DFT results

DFT-HSE06 run on AsMnRb (space group P4/nmm, tetragonal) (remark: doubtful: this method may have relaxed the cell to another structure than the given one) finished: calculated band gap = 0.00 eV
SevenNet-0 (machine-learned potential) run on Rb3SiTe3 (space group C2/m, monoclinic) finished: volume = 43.1 Å³/atom
HSE06+D3 run on C18H4F4N4S4 (space group P-1, triclinic), at 2 GPa finished: calculated smallest direct gap = 1.780 eV, hole mass (harmonic mean over directions) = 0.697 m_e
DFT-r2SCAN run on Al3CoNi (space group P3m1, trigonal), fixed Al3NiPt cell finished: mean distance to the nearest neighbour = 2.477 Å, mean distance from the Co site to its 11 nearest neighbours = 2.595 Å
DFT (LDA) run on Hf2Zr2Se7Te (space group Pm) (remark: doubtful: it includes the strain energy of another functional's geometry) finished: formation energy = -1.26 eV/atom
HSE06+D3 run on auric chloride (space group P2_1/c, monoclinic), (001)-plane biaxial strain: +1%, cell clamped out of plane finished: calculated band gap = 2.62 eV
SevenNet-0 (machine-learned potential) run on ZnGeF6 (space group P-31c) (remark: without LO-TO splitting) finished: highest zone-center phonon frequency = 640 cm-1
DFT-r2SCAN run on Mg2S4Si (space group P-3m1, trigonal) finished: elastic constant C13 = 31.64 GPa, elastic constant C33 = 155.5 GPa, elastic constant C44 = 31.38 GPa, Poisson's ratio (Hill average) = 0.280, longitudinal speed of sound in a polycrystal = 6.350 km/s, transverse speed of sound in a polycrystal = 3.509 km/s
sX-LDA run on AuBi2CuO2Se2 (space group P-4m2, tetragonal) finished: calculated band gap = 0.96 eV
PET-MAD-S 1.6 (machine-learned potential) run on ZrNi2In5 (space group I4/mmm), +0.5% biaxial strain in the (001) plane finished: energy relative to the unstrained cell = 0.404 meV/atom, mean in-plane stress, positive in tension = 0.689 GPa
HSE06+D3 run on C5H8NO3PSe (space group P21/c) finished: volume = 10.7 Å³/atom
PBEsol+D3(BJ) run on alpha-selenious anhydride finished: volume = 13.9 Å³/atom; vs observed: volume = 14.75 Å³/atom (286 K, diffraction)
DFT-r2SCAN run on CoTi5 (space group Cmmm, orthorhombic) finished: elastic Debye temperature = 435.6 K
DFT-PBEsol run on Br6Cs2KY (space group Fm-3m, cubic) finished: volume = 39.4 Å³/atom
DFT-r2SCAN run on Mo6PbSn (space group Pm-3, cubic), ε_biax = -1.5% in the (001) plane finished: density = 11.32 g/cm³, mean distance to the nearest neighbour = 2.589 Å, shortest distance from Sn to its first shell of neighbours = 2.820 Å, longest distance from Sn to its first shell of neighbours = 2.872 Å, strain normal to the (001) plane = 1.085 %
HLE17 run on chalcopyrite magnesium silicon arsenide, (100)-plane biaxial strain: -4.5%, cell clamped out of plane finished: calculated band gap = 1.85 eV; vs observed: unstrained MgSiAs2 (I-42d): band gap = 1.83 eV
SevenNet-l3i5 (machine-learned potential) run on BiScTe3 (space group P-1, triclinic) finished: shear modulus (Hill average) = 10.55 GPa, Young's modulus (Hill average) = 27.26 GPa, Poisson's ratio (Hill average) = 0.292, longitudinal speed of sound in a polycrystal = 2.430 km/s, transverse speed of sound in a polycrystal = 1.317 km/s, elastic Debye temperature = 134.1 K
DFT-r2SCAN run on CdSe2Sn2Te (space group Fmmm, orthorhombic) finished: density of states within about 0.4 eV of the Fermi level = 0.187 states/eV per atom
PET-OMat-S (machine-learned potential) run on CoCu2Se4Ti (space group I-42m, tetragonal) finished: lowest optical phonon at the zone centre (negative if imaginary) = 52.11 cm⁻¹
DFT-HSE06 run on dititanium carbide (space group P-3m1, trigonal) finished: volume = 13.1 Å³/atom
GLLB-SC run on K3NaNb4O12 (space group Im-3m, cubic) finished: calculated smallest direct gap = 3.685 eV
r2SCAN+D3(BJ) run on Ga3AlTeSe3 (space group P3m1), at 2 GPa finished: volume = 24.6 Å³/atom
PBEsol+SOC run on Heusler Co2GaMn finished: density of states within about 0.2 eV of the Fermi level = 0.559 states/eV per atom, largest spin moment on one atom = 2.661 μB, largest orbital moment on one atom, in size = 0.017 μB; vs observed: ordered moment = 3 μB (L21, for Mn)
DFT-r2SCAN run on CSi5 (space group R32), +0.5% biaxial strain in the (0001) plane finished: volume = 16.4 Å³/atom